First-principles data

Formula, Space group, Case, Theory, Remark, Result, observed
NiTiSi4, Amm2, at 7.5 GPa, MACE-MPA-0 (machine-learned potential), -, cell volume per atom 12.4 A^3/atom, -
SbGaP2, P3m1, -, DFT (PBE), doubtful: it includes the strain energy of another functional's geometry, enthalpy of formation 0.03 eV per atom, -
wurtzite GaP, P63mc, +3% biaxial strain in the (11-20) plane, DFT (PBEsol), -, cell volume per atom 21.0 A^3/atom, unstrained GaP (F-43m): volume 20.24 Å³/atom (diffraction)
SnO (tin monoxide), -, "atomically thin sheet, isotropic in-plane strain of +1%", DFT-LDA, without LO-TO splitting, ω_max(Γ) 529 cm-1, -
Li2GeMoO6, R-3, at 2 GPa, DFT (PBEsol), -, directionally averaged hole effective mass (harmonic mean) 1.877 mₑ, -
Au7InO4, C2/m, +3% biaxial strain parallel to (100), DFT (PBE), -, E_strain 2.323 meV atom⁻¹; ⟨σ_∥⟩ (tension positive) 0.657 GPa, -
YBiIn2O6, P-3m1, +3% biaxial strain in the (0001) plane, mBJ, -, calculated smallest direct gap 3.438 eV, -
HfTi2N3, C2/m, -1.5% biaxial strain in the (001) plane, PET-OMat-S (machine-learned potential), -, E_strain 7.119 meV atom⁻¹; ⟨σ_∥⟩ (tension positive) -7.434 GPa, -
Sn3Si5, P-43m, "+2.4% uniaxial strain along [111], other dimensions held", WC, -, calculated smallest direct gap 0.463 eV, -
KNa2S3, Amm2, +2.25% uniaxial deformation along [100], PET-OMAD-S (machine-learned potential), -, cell volume per atom 25.0 A^3/atom, -
Ga2AsP, Cm, -1% uniaxial strain along [001], GFN1-xTB (tight binding), -, E_strain 0.883 meV atom⁻¹; longitudinal stress in uniaxial tension (+) or compression (−) -1.230 GPa, -
Ge4Se3S, Cmc21, -, r2SCAN meta-GGA, -, directionally averaged hole effective mass (harmonic mean) 0.383 mₑ, -
Pd3Pt2NiGe3, Pm, -, r2SCAN meta-GGA, -, unit-cell edge length a 6.481 angstrom; lattice parameter b 3.583 angstrom; unit-cell parameter c 6.549 angstrom; density 12.38 g/cm^3; mean NN distance 2.453 angstrom; β (conventional cell) 119.6 deg, -
hexagonal rubidium antimonide, P6_3/mmc, -, DFT (PBE), doubtful: the gap is so narrow that the bands may be crossed or inverted, calculated smallest direct gap 0.266 eV, "Rb3Sb (β, Fm-3m): band gap 1.0 eV"
SnGe2Te3, P-3m1, -1% biaxial strain parallel to (0001), DFT (PBEsol), -, unit-cell edge length a 4.209 angstrom; unit-cell parameter c 10.54 angstrom; density 6.640 g/cm^3; mean NN distance 2.973 angstrom; distance from tin to the closest atom in its first coordination shell 3.106 angstrom; maximum first-shell bond length around tin 3.106 angstrom, -
Bi2InTl, P4/mmm, -, PET-OMAD-S (machine-learned potential), -, elastic constant C44 11.25 GPa; VRH Poisson's ratio 0.393; longitudinal sound velocity v_l (polycrystalline) 2.341 km/s; v_t (polycrystal) 0.984 km/s; Debye temperature from elastic constants 107.7 K, -
Nb5CN4, R-3m, cell parameters taken from Hf5CN4, DFT (PBE), -, DOS near E_F (about ±0.2 eV) 0.503 states/eV per atom, -
GaScYN3, P3m1, -, DFT (PBE), -, calculated smallest direct gap 1.830 eV, -
AlScY2O6, P-6m2, +0.5% biaxial strain parallel to (0001), r2SCAN meta-GGA, -, E_strain 0.524 meV atom⁻¹; ⟨σ_∥⟩ (tension positive) 1.306 GPa, -
ScN, Fm-3m, on the lattice of TiN, r2SCAN meta-GGA, -, DOS near E_F (about ±0.2 eV) 0.016 states/eV per atom, -
TlAsF6 (thallium hexafluoroarsenate), R-3, -, DFT (PBE), -, effective mass of electrons 0.93 mₑ, -
Li5NCl2, R-3m, at 6 GPa, PET-OMat-S (machine-learned potential), -, cell volume per atom 12.1 A^3/atom, -
MoHfTiSi6, P2, -, DFT-LDA, -, calculated energy band gap 0.00 eV, -
MoSBr, F-43m, -, DFT (PBE), -, calculated energy band gap 0.78 eV, -
FeMg3Si2O8, Pmc2_1, +0.75% uniaxial deformation along [010], DFT (PBEsol), doubtful: the gap is so narrow that the bands may be inverted, effective mass of electrons 3.91 mₑ, -
CdSbS2Br, C2/m, -1.5% uniaxial strain along [100], r2SCAN meta-GGA, -, lowest zone-centre optic mode frequency (negative when imaginary) 26.85 cm-1; ε_∞ (isotropic average) 7.326; mean long-wavelength refractive index 2.707, -
CdZnTe2, P-4m2, -0.8% uniaxial strain along [001], DFT (PBE), -, calculated energy band gap 0.74 eV, -
Si2GeSn, P-4m2, +1% biaxial strain parallel to (001), PET-MAD-S 1.6 (machine-learned potential), -, cell volume per atom 24.6 A^3/atom, -
ZnAu2SiSe4, I-4, -, DFT-LDA, -, cell volume per atom 22.8 A^3/atom, -
Ni2PtCo, Cmmm, -, PET-OMat-S (machine-learned potential), -, enthalpy of formation -0.03 eV per atom, -
Sn3SiO8, C2/m, +0.5% biaxial strain parallel to (001), r2SCAN meta-GGA, -, cell volume per atom 11.0 A^3/atom, -
Cr3V2O8, P21, -, r2SCAN meta-GGA, -, magnetization M 0.92 Bohr magnetons per atom, -